First-principles data

HSE06+D3 run on antifluorite Be2B finished: volume = 8 Å^3/atom; vs experiment: volume = 8.49 Å³/atom (diffraction)
r2SCANh run on α-ZnMoO4 finished: volume = 14 Å^3/atom; vs experiment: volume = 14.27 Å³/atom (diffraction)
LC-ωPBE run on alpha-V2O5, geometry from r2SCAN plus rVV10 nonlocal correlation finished: calculated energy band gap = 8.7 eV; vs experiment: optical gap = 2.3 eV (orthorhombic layered (Pmmn), single crystal, 300 K, transmission EELS)
vdW-DF3-opt2 run on chalcopyrite CuGaTe2 finished: cell length a = 6.048 Å, c = 12.077 Å; vs experiment: a = 6.013, c = 11.93 Å (chalcopyrite, 298 K)
BLYP run on cubic LiI (space group Fm-3m, no. 225) finished: volume = 29 Å^3/atom; vs experiment: volume = 27.00 Å³/atom (diffraction)
vdW-DF-cx run on MnGeP2 (space group I-42d) finished: calculated min. direct gap = 0.48 eV
G0W0 and the Wannier-Mott model, for the lowest exciton, which may be dark or indirect run on orthorhombic Ba2InSbSe5 (space group Cmc2_1, no. 36), geometry from r2SCAN plus rVV10 nonlocal correlation (remark: estimated for the indirect exciton, with the direct one at 2.23 eV, and with the binding by the Wannier–Mott model) finished: calculated opt. band gap = 1.71 eV; vs experiment: optical gap = 1.92 eV (at an unstated temperature)
PET-OMATPES (a learned potential that was trained on r2SCAN), at its own relaxed structure and not DFT's run on orthorhombic PbBr2 finished: formation enthalpy = -1.1 eV atom⁻¹; vs experiment: formation enthalpy = -278.7 kJ/mol, or -0.9628 eV/atom (orthorhombic, 298 K)
AM05 run on orthorhombic BaAg2SnS4 (space group I222, no. 23) finished: cell length a = 6.755 Å, cell length b = 7.193 Å, c = 8.185 Å; vs experiment: a = 6.885, b = 7.122, c = 8.136 Å (single crystal, single-crystal X-ray diffraction, on the paper's own axes)
B3LYP run on CaF2 (space group Fm-3m) finished: ω_max(Γ) with LO-TO splitting = 463 cm^-1, LO phonon frequency at Γ = 463 cm^-1; vs experiment: zone-centre LO phonon = 473 cm⁻¹ (fluorite)
MS2 run on hexagonal W5B21 (space group P6_3/m, no. 176) finished: shear modulus (isotropic average) = 261 GPa, isotropic modulus of elasticity E = 607 GPa, Poisson's ratio (polycrystalline average) = 0.161
revPBE run on linnaeite (Co3S4) finished: formation enthalpy = -0.3 eV atom⁻¹; vs experiment: formation enthalpy = -359 kJ/mol (cubic, 298 K)